DFT results

When Hg2Mg3STe4 (space group No. 160) (under uniaxial strain of +2% in the [1-100] direction) is calculated with DFT (r2SCAN), the volume is 32.4 Å³ per atom. We ran hybrid DFT (HSE06) on BH5Zn (space group No. 15) and found that its computed band gap is 3.82 eV. We ran TPSS on WAs (space group I41md) and found that its computed band gap is 0.00 eV. When Mo2O7V2 (space group No. 12) is calculated with DFT (PBEsol), the density of states within about 0.4 eV of the Fermi level is 0.550 states/eV per atom, the spin polarisation near the Fermi level is 77.63 % and the largest spin moment on one atom is 1.781 μB. When PbAl2SnO6 (space group P4/mmm) is calculated with SevenNet-l3i5 (machine-learned potential), the lowest optical phonon at the zone centre (negative if imaginary) is -204.4 cm⁻¹. When AsNi5Tl (space group No. 123) (lattice fixed to that of Ni5AlAs) is calculated with PBEsol+DMFT, the largest lasting moment of a d shell in the paramagnet is 0.041 μB, the largest instantaneous moment of a d shell is 0.965 μB and the mass enhancement of the quasiparticles is 1.335. When CdGeRb2 (space group No. 63) is calculated with SevenNet-l3i5 (machine-learned potential) (remark: without LO-TO splitting), the top optical phonon is 190 cm⁻¹. We ran hybrid DFT (HSE06) on Pt2ScZn2 (space group No. 123) and found that its computed band gap is 0.00 eV. When Cu3FeTa4 (space group No. 123) (lattice fixed to that of Zr4FeCu3) is calculated with optB88-vdW, the density of states within about 0.2 eV of the Fermi level is 0.815 states/eV per atom, the spin polarisation near the Fermi level is 21.09 % and the largest spin moment on one atom is 1.659 μB. We ran DFT (r2SCAN) on CMo2Sn (space group No. 160) and found that its volume is 14.7 Å³ per atom. When C4HfTi5 (space group No. 156) is calculated with GFN1-xTB (tight binding), the volume is 12.7 Å³ per atom. We ran hybrid DFT (HSE06) on Sn2LaPt (space group Cmcm) and found that its energy of formation is -0.95 eV per atom. We ran MACE-MPA-0 (machine-learned potential) on Co2SnZr2 (space group No. 127) and found that its bulk modulus is 136 GPa. We ran hybrid DFT (HSE06) on BiBr6CsSn (space group No. 162) and found that its computed band gap is 0.44 eV. When IrLiSnZr (space group No. 216) is calculated with PET-OMat-S (machine-learned potential), the longitudinal speed of sound in a polycrystal is 4.838 km/s, the transverse speed of sound in a polycrystal is 2.683 km/s and the elastic Debye temperature is 345.6 K. Experiment gives C10H18Br2N4S2Sn (P-1) a = 8.641, b = 7.236, c = 7.337 Å (293 K, X-ray diffraction, on the paper's own axes). When C10H18Br2N4S2Sn (space group No. 2) (under uniaxial strain of -2.4% in the [010] direction) is calculated with r²SCAN+D3(BJ), the lattice constant b is 7.080 Å and the mean distance to the nearest neighbour is 1.218 Å.